Computed values

- Ni3Sn4 [C2/m, monoclinic]: DFT-PBEsol atomic volume 17 Å3/atom; vs expt.: volume 17.86 Å³/atom (diffraction)
- B5CoLaO10 [P2_1/c, monoclinic]: r2SCAN+U atomic volume 9 Å3/atom; vs expt.: volume 9.59 Å³/atom (diffraction)